Calculated properties

Crystal, Space group, System, Method, Remark, Result, observed
Hf4AlC2Te, P-6m2, "(11-20) surface, 8.4 Å film", DFT-HSE06, -, density of states within about 0.2 eV of the Fermi level 0.415 states/eV per atom, -
rhombohedral TiMoC2, R-3m, "(10-10) face, 5.3 Å slab", BEEF-vdW, -, density of states within about 0.2 eV of the Fermi level 0.572 states/eV per atom, -
rhombohedral CoNiAl6, R3m, -, BEEF-vdW, -, density of states within about 0.2 eV of the Fermi level 0.683 states/eV per atom; spin polarisation near the Fermi level -37.00 %; largest spin moment on one atom 1.400 μB, -
tetragonal MgSc2Ir, P4/mmm, -, rev-vdW-DF2, -, density of states within about 0.2 eV of the Fermi level 0.644 states/eV per atom, -
ScHfIr2, P4/mmm, -, r2SCAN+SOC, -, density of states within about 0.2 eV of the Fermi level 0.435 states/eV per atom; mean Fermi velocity 5.339 10⁵ m/s, -
monoclinic RhPt8Pd2, C2/m, "(1 0 0) face, 13.6 Å slab", DFT-r2SCAN, -, density of states within about 0.2 eV of the Fermi level 1.707 states/eV per atom, -
CrIrNi, -, "(010)-cut slab, ≈8-Å-thick layer with the outermost Cr substituted by W, indices in the ordered crystal's lattice basis", HISS, -, density of states within about 0.2 eV of the Fermi level 0.493 states/eV per atom, -
monoclinic Y3Sc7, C2/m, "(1 1 0) face, 9.0 Å slab", HISS, -, density of states within about 0.2 eV of the Fermi level 1.329 states/eV per atom, -
hexagonal NbRu3, P6_3/mmc, "(0001) face, 8.7 Å slab", DFT-r2SCAN, -, density of states within about 0.2 eV of the Fermi level 0.919 states/eV per atom, -
LaAu3Al3, -, "(100) film, about 9 Å thick (on the ordered crystal's own axes)", DFT-PBEsol, -, density of states within about 0.2 eV of the Fermi level 0.466 states/eV per atom, -
Mg3Sc3Pd2Au, P-62m, "(10-10) surface, 18.7 Å film", HSE12, -, density of states within about 0.2 eV of the Fermi level 0.572 states/eV per atom, -
tetragonal Y2CoAl4Ge2, I4/mmm, "(0 0 1) face, 9.7 Å slab", DFT-r2SCAN, -, density of states within about 0.2 eV of the Fermi level 0.606 states/eV per atom, -
tetragonal LuPb2, I4/mmm, "(1 0 1) face, 10.9 Å slab", DFT-PBEsol, doubtful, density of states within about 0.2 eV of the Fermi level 0.833 states/eV per atom, -
trigonal HfNi2As2, P-3m1, "(11-20) face, 3.9 Å slab", DFT-PBEsol, -, density of states within about 0.2 eV of the Fermi level 0.743 states/eV per atom, -
RhAu4, -, "(101)-cut slab, ~10 Å thick ({531} of the parent cubic lattice), outermost Au replaced by Pt", BEEF-vdW, doubtful, density of states within about 0.2 eV of the Fermi level 1.004 states/eV per atom, -
TaCu5, P4/mmm, "(110) surface, 7.7 Å film", DFT-HSE06, -, density of states within about 0.2 eV of the Fermi level 0.454 states/eV per atom, -
rhombohedral PtNi2Sn4, R-3m, -, DFT-PBEsol, -, density of states within about 0.2 eV of the Fermi level 0.342 states/eV per atom; shear modulus (Hill average) 52.00 GPa; Young's modulus (Hill average) 136.0 GPa; elastic constant C11 176.3 GPa; elastic constant C12 97.65 GPa; elastic constant C13 75.86 GPa, -
Sc4CS3, I4/mmm, "(100) surface, 5.0 Å film", DFT-r2SCAN, -, density of states within about 0.2 eV of the Fermi level 0.430 states/eV per atom, -
Ti4MoIr3, I4/mmm, "(100) surface, 10.9 Å film", DFT-HSE06, -, density of states within about 0.2 eV of the Fermi level 0.401 states/eV per atom, -
ZrPdIn2, -, "(001)-cut slab, ≈10-Å-thick layer with the outermost In substituted by Tl, indices in the ordered crystal's lattice basis", DFT-r2SCAN, -, density of states within about 0.2 eV of the Fermi level 0.530 states/eV per atom, -
orthorhombic Zr2Ti3N5, Immm, "(0 1 0) face, 8.8 Å slab", r2SCAN+SOC, -, density of states within about 0.2 eV of the Fermi level 0.495 states/eV per atom, -
Cu3Au-type MnPd3, -, -, DFT-r2SCAN, -, density of states within about 0.2 eV of the Fermi level 0.785 states/eV per atom; spin polarisation near the Fermi level -28.45 %; largest spin moment on one atom 4.119 μB, "MnPd3 (I4/mmm): ordered moment = 4 μB (powder, for Mn, neutron diffraction)"
ScNb2B4, Immm, "(010) surface, 8.4 Å film", DFT-PBEsol, -, density of states within about 0.2 eV of the Fermi level 0.643 states/eV per atom, -
Hf3NiGe2, Pnma, "(100) surface, 15.9 Å film", DFT-PBEsol, -, density of states within about 0.2 eV of the Fermi level 0.652 states/eV per atom, -